Calculated properties

According to DD-RSH-CAM with spin-orbit coupling, In$_{2}$Sc$_{4}$O$_{9}$ (P$\bar{3}$c1) has a calculated band-gap energy of 6.50 eV. At the HSE06 level, HgMg$_{2}$O$_{3}$ (P$\bar{3}$m1) shows a calculated minimum direct band gap of 2.41 eV and a calculated E$_{g}$ (with SOC) of 1.98 eV. At the r²SCAN level, the (101) surface of Sr2MgGe2O7 (P-421m) shows a γ$_{surf}$ of 0.99 J m⁻². According to Boltzmann equation in r2SCAN, with Zn's mass set to 227, Zn2SnSiSb4 (I-4) (temperature: 300, mass of: Zn, mass: 227.0) has a wave-like tunneling fraction of the lattice thermal conductivity at 300 K from the Boltzmann transport equation in r2SCAN with the mass of one element altered of 0.65 %, a Γ$_{4ph}$/Γ$_{total}$ of heat-carrying phonons at 300 K (r2SCAN, BTE, mass of one element changed) of 9.8 %, a Λ$_{50}$ at 300 K (phonon BTE, r2SCAN, mass of one element changed) of 414.5 nm, a lattice thermal conductivity along the a axis at 300 K from the Boltzmann transport equation in r2SCAN with the atomic mass of one element changed of 6.38 W/m·K, a phonon thermal conductivity along the b axis at T = 300 K from r²SCAN Boltzmann transport calculations with the mass of one atomic species modified of 6.38 W/m·K and a κ$_{L}$ along c at 300 K (r2SCAN BTE, mass of one atomic species changed) of 6.11 W/m·K. At the r²SCAN level, AgPd$_{2}$Ba$_{6}$ (P$\bar{3}$1m) shows a crystal density of 4.48 g/cm³, an energy relative to competing phases of 18 meV atom⁻¹, a cohesion energy of 2.93 eV per atom and a DOS at E$_{F}$ of 0.57 per eV per atom. At the r2SCAN+U+rVV10 level, Ca4Fe9O17 (P1) shows an average volume per atom of 11.7 Å³/atom. According to r2SCAN+rVV10, Ga$_{3}$AgAs$_{2}$Te$_{2}$ (P$\bar{4}$m2) has a shear modulus μ of 26 GPa and an E of 68 GPa. At the r²SCAN level, V$_{3}$Ca$_{5}$O$_{13}$ (P6$_{3}$/m) shows an E$_{f}$ of -3.02 eV per atom. According to r²SCAN, Ga$_{4}$Cu$_{4}$La$_{3}$ (Immm) has an average volume per atom of 20.7 Å³/atom. At the r2SCAN, quasi-harmonic to first order level, Sc2InAl2 (P4/mbm) shows a direction-averaged linear expansion coefficient α$_{L}$(300 K) computed with the r2SCAN functional of 12.7 ×10⁻⁶ K⁻¹, a mean linear CTE (300–1000 K, r2SCAN) of 13.6 ×10⁻⁶ K⁻¹, a thermodynamic Gruneisen parameter γ$_{th}$ at T = 300 K from the r2SCAN meta-GGA of 1.552 and a (∂P/∂T)_V at 300 K (r2SCAN) of 2.89 MPa/K. At the r²SCAN level, Al$_{3}$Ir$_{4}$Ta (P4/mmm) shows a Fermi velocity (RMS average) of 4.56 10⁵ m/s, an ω$_{p}$ (E ∥ a) of 5.84 eV, a plasma energy along the b direction of 5.84 eV and an unscreened plasma frequency along c of 1.29 eV. According to r²SCAN, the (1 0 0) face of Sn$_{2}$Pr$_{2}$Ca (P4/mbm) has a work function φ of 3.40 eV. At the r²SCAN level, Sc5S7 (C2/m) shows an E$_{f}$ of -2.16 eV per atom. At the r²SCAN level, Sr3Bi2Nb3O14 (P-1) shows a shear modulus μ of 28 GPa and an E of 73 GPa. At the r²SCAN level, the (2 1 1) face of Os$_{2}$Mo$_{3}$C (P4$_{1}$32) shows a γ$_{surf}$ of 2.99 J m⁻². According to r²SCAN, Ga$_{2}$Ba$_{6}$O (P2$_{1}$/c) has a Λ$_{50}$ at 300 K (phonon BTE, r2SCAN) of 24.5 nm and a four-phonon scattering fraction for heat-carrying modes at 300 K from the Boltzmann transport equation with r2SCAN of 10.6 %. According to Boltzmann equation in r2SCAN, with Cd's mass set to 65.4, ilmenite CdSnO3 (R-3) (temperature: 300, mass of: Cd, mass: 65.4) has a wave-like tunneling fraction of the lattice thermal conductivity at 300 K from the Boltzmann transport equation in r2SCAN with the mass of one element altered of 2.97 %, a Γ$_{4ph}$/Γ$_{total}$ of heat-carrying phonons at 300 K (r2SCAN, BTE, mass of one element changed) of 7.9 %, a Λ$_{50}$ at 300 K (phonon BTE, r2SCAN, mass of one element changed) of 73.9 nm, a lattice thermal conductivity along the a axis at 300 K from the Boltzmann transport equation in r2SCAN with the atomic mass of one element changed of 10.29 W/m·K, a phonon thermal conductivity along the b axis at T = 300 K from r²SCAN Boltzmann transport calculations with the mass of one atomic species modified of 10.29 W/m·K and a κ$_{L}$ along c at 300 K (r2SCAN BTE, mass of one atomic species changed) of 6.66 W/m·K. At the r2SCAN+U level, FeCs$_{4}$O$_{3}$ (P$\bar{1}$) shows a shear modulus μ of 9 GPa and an E of 24 GPa. According to r2SCAN+rVV10, hexagonal antiperovskite Ba$_{3}$SbN has a crystal density of 5.59 g/cm³, an energy relative to competing phases of -138 meV atom⁻¹ and a cohesion energy of 3.99 eV per atom. As measured, BaAl(BO3)F2 (P-62c) has an optical gap of 7.52 eV (UV absorption edge). According to r2SCANh, BaAl(BO3)F2 (P-62c) has a calculated minimum direct band gap of 8.31 eV, a calculated E$_{g}$ (with SOC) of 8.18 eV, a crystal density of 4.50 g/cm³ and an energy relative to competing phases of -20 meV atom⁻¹. According to Boltzmann equation in r2SCAN, ZnCd$_{4}$O$_{5}$ (Cmc2$_{1}$) (temperature: 300) has a mean κ$_{lat}$ at T = 300 K obtained by solving the phonon Boltzmann equation with r2SCAN force constants of 5.06 W/m·K, a lowest principal lattice thermal conductivity at 300 K from the phonon Boltzmann equation with r2SCAN force constants of 3.59 W/m·K, a κ$_{L}$,max/κ$_{L}$,min at 300 K (r2SCAN, BTE) of 1.97 and a mode-averaged phonon linewidth normalized by frequency at 300 K with the r2SCAN meta-GGA of 1.6 %. Measurements on MgAl2O4 (Fd-3m) find a volume of 9.87 Å³/atom (diffraction). At the r²SCAN level, calcium ferrite-type magnesium aluminum oxide shows an average volume per atom of 8.5 Å³/atom. At the r2SCAN, for the best-conducting or the mean polarisation level, CrBa$_{3}$Se$_{5}$ (P6$_{3}$/mcm) shows an interband onset energy (interband ε₂ = 1, best-conducting or average polarisation) of 0.51 eV and an energy of the lowest-lying plasmon mode for the most conducting or the mean polarization of 1.54 eV. According to r²SCAN, Y$_{2}$SrSi$_{3}$O$_{10}$ (P$\bar{1}$) has a magnetization M of 0.00 μ_B/atom. According to r2SCAN+U, Ti$_{2}$CuO$_{5}$ (C2/c) has a crystal density of 4.68 g/cm³ and an energy relative to competing phases of 57 meV atom⁻¹. At the r²SCAN level, the (1 1 0) face of Aurivillius-phase strontium bismuth titanate (Cmc2$_{1}$) shows a γ$_{surf}$ of 0.86 J m⁻². According to BSE on r2SCAN, TlNaS$_{3}$ (Cmc2$_{1}$) has a sulfur K-edge XANES linear dichroic signal of 0.60 Mb and a BSE depth of the lowest-energy S K-edge XAS peak below the CBM of 1.2 eV. At the r²SCAN level, AlFe$_{4}$Si$_{3}$ (R3) shows a crystal density of 6.12 g/cm³, an energy relative to competing phases of 36 meV atom⁻¹, a cohesion energy of 4.79 eV per atom and a DOS at E$_{F}$ of 0.58 per eV per atom. According to phonons alone in PBEsol, with the spins held in order, at 300 K, Co3Ni8 (C2/m) has an electron mean free path due to electron-phonon scattering at 300 K of 72.5 nm and a resistivity due to electron-phonon scattering at 300 K of 1.98 uOhm cm. At the r²SCAN level, CuLaTe$_{2}$ (R$\bar{3}$m) shows a clamped-ion permittivity ε$_{∞}$ computed with the r2SCAN functional of 5.89. According to HSE06, FeLa$_{2}$LiO$_{6}$ (R$\bar{3}$) has a calculated minimum direct band gap of 2.86 eV and a calculated E$_{g}$ (with SOC) of 2.74 eV. According to r2SCAN+D4, HfAg3 (P4/mmm) has a magnetization M of 0.00 μ_B/atom.